Computed values

Sr2AlSbO5 [P2_1, #4] / r2SCAN / formation energy: -2.71 eV/atom
RuNb3O10 [I4/mmm] / r2SCAN / shear modulus: 68 GPa / Young's modulus: 181 GPa
Sr5GeP2 [P21/c] / r2SCAN / density: 3.69 g/cm³ / energy above competing phases: -1 meV/atom / cohesive energy: 3.48 eV/atom
LaV3Sb4 [Cm, #8] / r2SCAN / bulk modulus: 65 GPa
Sn3Se5 [Pm, #6] / r²SCAN+rVV10 / formation energy: -0.44 eV/atom
TiCo5Bi [P3, #143] / the learned potential PET-OMATPES, at its own relaxed structure and not DFT's / volume in a learned potential, at its own relaxed structure: 13.95 Å³ per atom / formation energy in a learned potential, at its own relaxed structures: -0.056 eV per atom / energy above rivals in a learned potential, at its own relaxed structures: 65 meV per atom
LiF / r²SCAN+rVV10 / volume: 7.8 Å³/atom [experiment: volume 8.17 Å³/atom (diffraction)]
Ti3Rh2 [I4/mmm, #139] / r2SCAN / magnetic moment: 0.00 μB/atom